Within PBEsol, monoclinic Zn₆STe₅ [C2/m] is found to have a mass density of 6.773 g/cm3, a mean NN distance of 2.631 Å, an a of 20.50 Å, a b-axis lattice constant of 3.862 Å, a c of 6.975 Å and a conventional-cell β of 109.3 deg.

orthorhombic Pt₅Ga₃ [Pbam] was studied in r2SCAN, where its volume equals 14.9 Å3/atom. As measured, Pt5Ga3 (Cmmm) has a volume of 14.74 Å³/atom (diffraction).

Within sX-LDA, triclinic C₁₆H₃₀Si₂ [P1̄] (at 2 GPa) is found to have a calculated Eg^dir of 4.380 eV.

orthorhombic B₈P₆SbAs [Amm2] (ε_[001] = -2.4%, uniaxial) was studied in PBEsol, where its calculated Eg^dir equals 0.860 eV.

cubic ZrPt₇ [Fm3̄m] was studied in v2-sregTM, where its density of electronic states g(E) within roughly 0.2 eV on either side of the Fermi level equals 0.994 states/eV per atom.

orthorhombic PbAl₂ZrO₆ [Amm2] was studied in CAM-B3LYP, where its calculated Eg equals 7.72 eV.

cubic TaZrAl₄ [F4̄3m] was studied in MGGAC, where its reflectance at 589 nm equals 52.93 %, its n(589 nm) equals 3.928, its optical constant k at λ = 589 nm equals 3.015, its n(193 nm) equals 1.492 and its optical constant k at λ = 193 nm equals 2.658.

Within PBEsol, trigonal Sr₂SnTe₃ [P3̄m1] is found to have a calculated Eg of 1.26 eV.

Within MACE-MPA-0 (machine-learned potential), monoclinic TiSn₃S₄Te₄ [C2] is found to have a volume of 28.1 Å3/atom.

Within PET-OMAD-S (machine-learned potential), orthorhombic MgScPt₄Ga₂ [Amm2] is found to have a bulk elastic modulus of 135 GPa.

cubic Be₅Fe [F4̄3m] (ε_[001] = +3%, uniaxial) was studied in TM, where its density of electronic states g(E) within roughly 0.2 eV on either side of the Fermi level equals 0.490 states/eV per atom, its spin polarization P close to the Fermi level equals -69.02 %, its maximum local spin moment equals 1.541 μB, its strain energy Es equals 5.317 meV/atom and its uniaxial stress σ (positive in tension) equals 7.431 GPa.

Within SevenNet-l3i5 (machine-learned potential), orthorhombic Sc₄AsSe₃ [Cmmm] (ε_[010] = -1.5%, uniaxial) is found to have a strain energy Es of 2.016 meV/atom and a uniaxial stress σ (positive in tension) of -2.133 GPa.

Within optB88-vdW+U+SOC, trigonal PbMn₂F₆ [P3̄1m] (spins antiparallel between neighbouring (0001) planes) is found to have a calculated Eg of 3.51 eV.

Within HSE06, trigonal CoPtF₆ [P3̄1c] (remark: doubtful: it includes the strain energy of another functional's geometry) is found to have an enthalpy of formation of -1.87 eV/atom.

Within HSE06+D3(BJ), EuBr3 [Cmcm] is found to have a maximum local spin moment of 6.009 μB.

monoclinic UIr [P2₁/c] was studied in PBEsol, where its calculated Eg equals 0.00 eV. In the lab, it shows a band gap of 0 eV (a metal, no gap).

cubic TiFeNiGa [F4̄3m] was studied in PET-OMat-S (machine-learned potential) (remark: not the ground state), where its volume equals 12.6 Å3/atom.

Within HSE12, tetragonal In₅PBi₄ [I4̄] (at 3 GPa) is found to have a calculated Eg of 0.00 eV.

Within r2SCAN, cubic NiPt₃Si₈ [Pm3̄m] (biaxially strained by -1.2% in the (110) plane) (remark: doubtful: two programs disagree under PBEsol) is found to have a n(193 nm) of 2.097.

Within rSCAN, hexagonal TiTaAl [P6₃/mmc] is found to have a density of electronic states g(E) within roughly 0.2 eV on either side of the Fermi level of 0.369 states/eV per atom.

Within PBEsol, orthorhombic Ni₅Ag₃ [Fmmm] (ε_[100] = -2.4%, uniaxial) is found to have a density of electronic states g(E) within roughly 0.2 eV on either side of the Fermi level of 1.398 states/eV per atom, a spin polarization P close to the Fermi level of -64.31 %, a maximum local spin moment of 0.471 μB, a strain energy Es of 4.532 meV/atom and a uniaxial stress σ (positive in tension) of -5.064 GPa.

Within PBEsol, orthorhombic Ca₂IrPdZn [Imm2] is found to have a calculated Eg of 0.00 eV.

Within HSE06+BSE, Sr2B2O5 [Immm] is found to have a lowest direct exciton binding energy of 0.968 eV and a RI at 589 nm (incl. excitons) of 1.653.

rhombohedral ZrTiV₃Co [R3m] was studied in HSE03, where its volume equals 14.8 Å3/atom.

monoclinic Li₃UO₄ [P2/c] was studied in HSE06 (remark: doubtful: it includes the strain energy of another functional's geometry), where its relative energy vs. I4/mmm ordering equals 58.58 meV/atom.

rhombohedral Ag₃Cu₂NiBi₂ [R3m] was studied in r2SCAN, where its density of electronic states g(E) within roughly 0.2 eV on either side of the Fermi level equals 0.307 states/eV per atom.

Within r2SCAN, rhombohedral ordered Cd₀.₂Hg₀.₄Zn₀.₄S [R3m] (at 2 GPa) is found to have a volume of 22.5 Å3/atom.

trigonal TiPt₂Si₆ [P3̄m1] (using the TiNi₂Si₆ cell parameters) was studied in vdW-DF-C09, where its density of electronic states g(E) within roughly 0.2 eV on either side of the Fermi level equals 0.393 states/eV per atom.

Within LDA, Ti2Sn3S5Se5 [Cm] (remark: doubtful: it includes the strain energy of another functional's geometry) is found to have an enthalpy of formation of -0.73 eV/atom.

Within PET-OMAD-S (machine-learned potential), trigonal ordered Cd₀.₃₇₅Zn₀.₆₂₅S₀.₇₅Te₀.₂₅ [P3m1] is found to have an enthalpy of formation of -0.61 eV/atom.

hexagonal ordered Hf₀.₅Zr₀.₅N [P6̄m2] was studied in r2SCAN, where its enthalpy of formation equals -1.88 eV/atom.

rhombohedral Mn₂S₃ [R3̄c] (biaxially strained by -1.5% in the (0001) plane) was studied in optB86b-vdW, where its density of electronic states g(E) within roughly 0.2 eV on either side of the Fermi level equals 0.537 states/eV per atom and its maximum local spin moment equals 2.049 μB.